DFT results

formula, symmetry, case, functional, average volume per atom [A^3/atom], experiment
B15AsN16, C2/m, -, HSE06+D3, 10.1, -
perovskite YGaO3, Pnma, -, HSE06, 10.9, -
Cu(HCO3)(NO3), Pmn2_1, -, r2SCAN+U+rVV10, 11.3, -
N2O4, P21/c, -, r2SCAN+rVV10, 12.2, "volume 13.54 Å³/atom (228 K, diffraction)"
Ni4CdGa3Bi, P4/nmm, -, PBEsol, 14.6, -
PrScO3, Pnma, -, r²SCAN, 13.2, "volume 13.01 Å³/atom (298 K, diffraction)"
CaYPS, Pmmn, -, r²SCAN, 23.1, -
Lu15Bi16RhO48, R3, -, r2SCANh, 15.1, -
Ac3BiS3, Cc, no spin, r2SCAN+rVV10, 29.3, -
Y4N2Te3, Pnna, -, r²SCAN, 26.0, -
MoB2S4, R3, -, r2SCAN+rVV10, 16.1, -
Y2(SO4)3, R-3c, -, r²SCAN, 17.1, Y2(SO4)3 (Pbcn): volume 15.91 Å³/atom (diffraction)